DFT results

crystal	space group	case	experiment	method	average volume per atom [A^3/atom]
MoW3	Fm-3m	-	-	PET-MAD-S 1.6 (machine-learned potential)	16
Ti3TaNb4Ru8	P4mm	-	-	PET-OMat-S (machine-learned potential)	16
LiFeS2	P-3m1	-	-	LDA	13
Na2CuF4	P2_1/c	+1% [010] uniaxial strain	unstrained Na2CuF4 (P21/c): volume 12.26 Å³/atom (diffraction)	GGA-PBE	13
Hf2N2O	C2/c	-1% biaxial strain in the (001) plane	-	GGA-PBEsol	12
TiN	-	+1% isotropic strain within the (110) plane	unstrained TiN (Fm-3m): volume 9.49 Å³/atom (diffraction)	GGA-PBE	10
Sn2STe	Pm	+0.75% isotropic strain within the (010) plane	-	GGA-PBEsol	29
Ga5BN4Sb2	P3m1	-	-	PET-OMAD-S (machine-learned potential)	15
Zr2InS3	P-3m1	-	-	PET-OMAD-S (machine-learned potential)	20
Mn2Co4SiSb	R-3m	-	-	PET-OMat-S (machine-learned potential)	12
Ga2GeSiO7	Cm	-	-	r2SCAN+D3(BJ)-ATM	11
GeSSe	Imma	-	-	GGA-PBE	22
ZrTiSe2S2	P3m1	+1% isotropic strain within the (0001) plane	-	PBE+D3(BJ)	21
WP	P-6m2	-	WP (Pnma): volume 14.39 Å³/atom (diffraction)	PBE+rVV10L	15
Na2CdSi	F-43m	-	-	PET-MAD-S 1.6 (machine-learned potential)	20
rutile NbO2	-	-	NbO2 (I41/a): volume 11.72 Å³/atom (diffraction)	GGA-PBEsol	12